{"formula": "Co2Sc2Se5", "sg": "C2/m", "xc": "r²SCAN+rVV10", "cell volume per atom [Å^3/atom]": 22.6}
{"formula": "CsAuBr3", "sg": "No. 12", "xc": "r²SCAN+rVV10", "formation energy [eV/atom]": -0.97}
{"formula": "Zn5CN2", "sg": "P21", "xc": "r²SCAN+rVV10", "density ρ [g/cm^3]": 5.56, "energy above the lowest-energy combination of other phases [meV per atom]": 38, "cohesion energy [eV/atom]": 3.26, "DOS at E_F [per eV per atom]": 0.10}
{"formula": "SrAl3Ge2", "sg": "No. 10", "xc": "DFT (r2SCAN)", "calculated E_gap [eV]": 0.00}
{"formula": "Zn2InAsN4", "sg": "No. 82", "xc": "hybrid DFT (HSE06)", "calculated E_gap [eV]": 2.17}
{"formula": "CaSiO2", "sg": "No. 2", "xc": "DFT (r2SCAN)", "density ρ [g/cm^3]": 3.05, "energy above the lowest-energy combination of other phases [meV per atom]": 100, "cohesion energy [eV/atom]": 5.92}
{"formula": "Be7SiB2C2", "sg": "No. 227", "xc": "DFT (r2SCAN)", "rigidity modulus [GPa]": 217, "Young's modulus of elasticity [GPa]": 470}
{"formula": "AuAs3", "sg": "I-42d", "case": "(211) surface", "xc": "r²SCAN+rVV10", "E_surf [J/m2]": 0.44}
{"formula": "Sb4As2Te3", "sg": "P-3m1", "xc": "r²SCAN+D4", "density ρ [g/cm^3]": 6.37, "energy above the lowest-energy combination of other phases [meV per atom]": 30, "DOS at E_F [per eV per atom]": 0.05}
{"formula": "CaLa2ZrSe6", "sg": "No. 14", "xc": "DFT (r2SCAN)", "formation energy [eV/atom]": -2.09}
{"formula": "r-BS", "sg": "R-3m", "xc": "r²SCAN+rVV10", "density ρ [g/cm^3]": 2.59, "energy above the lowest-energy combination of other phases [meV per atom]": -43, "cohesion energy [eV/atom]": 5.18}
{"formula": "LaYCrO6", "sg": "P2/c", "xc": "DFT (r2SCAN)", "magnetic moment per atom [μ_B/atom]": 0.00}
{"formula": "Mo6Co5Si7", "sg": "No. 40", "case": "(100) facet, NSP calculation", "xc": "DFT (r2SCAN)", "E_surf [J/m2]": 2.48}
{"formula": "KMn2S2", "sg": "No. 139", "xc": "r²SCAN+rVV10", "maximum local magnetic moment [Bohr magnetons]": 3.53, "saturation magnetization [T]": 0.00, "magnetic energy difference ΔE = E_other − E_FM (lowest-energy other order) [meV per magnetic atom]": -250}
{"formula": "BiPaPuO6", "sg": "No. 12", "xc": "hybrid DFT (HSE06)", "maximum local magnetic moment [Bohr magnetons]": 3.65, "saturation magnetization [T]": 0.00, "magnetic energy difference ΔE = E_other − E_FM (lowest-energy other order) [meV per magnetic atom]": -8}
{"formula": "KCN", "sg": "No. 123", "xc": "DFT (r2SCAN)", "density ρ [g/cm^3]": 1.43, "energy above the lowest-energy combination of other phases [meV per atom]": 205, "cohesion energy [eV/atom]": 4.71, "experimental value": "KCN (cubic, Fm-3m): density 1.52 g/cm³ (298 K)"}
{"formula": "Pd2Te", "sg": "No. 62", "xc": "DFT (r2SCAN)", "density ρ [g/cm^3]": 9.89, "energy above the lowest-energy combination of other phases [meV per atom]": 30, "cohesion energy [eV/atom]": 3.80, "DOS at E_F [per eV per atom]": 0.49}
{"formula": "NaZnBi6", "sg": "P3m1", "xc": "DFT (r2SCAN)", "magnetic moment per atom [μ_B/atom]": 0.00}
{"formula": "B-Nb2O5", "sg": "C2/c", "xc": "DFT (r2SCAN)", "density ρ [g/cm^3]": 5.22, "cohesion energy [eV/atom]": 6.76, "experimental value": "density 5.29 g/cm³ (B, X-ray); Nb2O5 (phase not stated): cohesive energy 6.85 eV per atom (atomization enthalpy at 298 K, from measured heats, thermochemical cycle)"}
{"formula": "ZrFe4P2", "sg": "No. 136", "xc": "DFT (r2SCAN)", "maximum local magnetic moment [Bohr magnetons]": 2.47, "saturation magnetization [T]": 1.22, "abs(P(E_F)) [%]": 45, "magnetic energy difference ΔE = E_other − E_FM (lowest-energy other order) [meV per magnetic atom]": 37}
{"formula": "MnRu2Se5", "sg": "No. 12", "xc": "r²SCAN+rVV10", "cell volume per atom [Å^3/atom]": 20.0}
{"formula": "ordered W0.5Mo1.5N3", "sg": "No. 8", "xc": "DFT (r2SCAN)", "formation energy [eV/atom]": -0.56}
{"formula": "natrotantite (Na2Ta4O11)", "xc": "r²SCANh", "cell volume per atom [Å^3/atom]": 11.9, "experimental value": "volume 11.99 Å³/atom (diffraction)"}
{"formula": "NiHfSe4", "sg": "No. 11", "xc": "r²SCAN+rVV10", "maximum local magnetic moment [Bohr magnetons]": 1.10, "saturation magnetization [T]": 0.00, "abs(P(E_F)) [%]": 0.00, "magnetic energy difference ΔE = E_other − E_FM (lowest-energy other order) [meV per magnetic atom]": -66}